Cd2Zn2S3Se (P3m1, #156) | GGA-PBEsol | heat of formation: -0.66 eV atom⁻¹
Zn2As3I (C2/c, #15) | PBE+D3 | cell volume per atom: 23.7 Å3/atom
NiAg (P-6m2, #187) | GGA-PBE | crystal density: 9.613 g/cc | mean nearest-neighbor separation: 2.727 angstrom | a-axis length: 2.733 angstrom | lattice parameter c: 4.448 angstrom | average of the 12 shortest interatomic distances from the Ni site: 2.730 angstrom
CoNi6Cu (P4/mmm), -0.8% uniaxial strain along [001] | GGA-PBEsol | a-axis length: 3.484 angstrom | lattice parameter c: 6.892 angstrom | crystal density: 9.422 g/cc | mean nearest-neighbor separation: 2.439 angstrom | shortest Cu–X distance (X in the first shell): 2.463 angstrom | d_max from Cu to its first coordination shell: 2.469 angstrom
Sc3GaN4 (C2/m, #12), same cell size and shape as Sc3InN4 | GGA-PBEsol (remark: doubtful) | ε_s: 96.8
Hf5WN6 (P4/mmm, #123) | MACE-MPA-0 (machine-learned potential) | elastic modulus C44: 75.64 GPa | isotropic Poisson ratio (VRH): 0.331 | polycrystalline longitudinal sound velocity: 5.691 km/s | shear sound speed (polycrystalline): 2.858 km/s | Debye temperature from elastic constants: 423.5 K
fcc Fe (Fm-3m) | GGA-PBE (remark: not the ground state) | cell volume per atom: 10.5 Å3/atom [lab value: volume 11.58 Å³/atom (diffraction)]
Ba8Sb4OH2 (I4/mmm), +2.4% biaxial strain in the (001) plane, other dimensions held | GGA-PBEsol | mean nearest-neighbor separation: 2.936 angstrom | shortest Sb–X distance (X in the first shell): 3.406 angstrom | d_max from Sb to its first coordination shell: 4.180 angstrom